DFT results

Task: estimate the PET-OMat-S (machine-learned potential) result for neutral V_W (site 1 of 2) in niobium tungsten molybdenum silicide NbW₂MoSi₈ in P2/m, No. 10 (24-atom supercell, elemental reference states).
Answer: formation enthalpy 3.7 eV

Q: What does DFT (PBEsol) give for the (11-20) surface of w-BN in P63mc (3.8 Å film)?
A: The specific surface energy is 2.8 J/m2.

Q: What does PW91 give for N_O (site 2 of 4) in barium hafnium tin oxide Ba₃Hf₂SnO₉ in P4/mmm, No. 123 (dopant: N, 11.1%)?
A: The total spin moment per cell is 1 μB and the maximum site-projected spin moment is 0.378 μB.

Q: What does r2SCAN+D3(BJ) give for TiP-type HfP in P6₃/mmc, No. 194?
A: The formation energy is -1.5 eV/atom.

Task: estimate the rev-vdW-DF2 result for a sheet of 2H-TaS2 in P63/mmc (1 layer).
Answer: work function Φ 6.2 eV
In the lab, TaS2 (P63/mmc) shows a work function of 5.6 eV.

Q: What does optB88-vdW give for the (010) surface of Ge₂STe in Cm, No. 8 (4.0 Å slab)?
A: The conduction band minimum below the vacuum level is 4.2 eV.

Task: estimate the DFT (PBEsol) result for Si_Al in indium gallium aluminum oxide In₂GaAlO₆ in P6̄m2, No. 187 (1-in-4 replacement).
Answer: substitution energy E_sub 1.9 eV

Task: estimate the DFT (PBE) result for the (010) surface of indium gold antimonide In₂AuSb₃ in Imm2, No. 44 (7.0 Å slab).
Answer: work function Φ 4.8 eV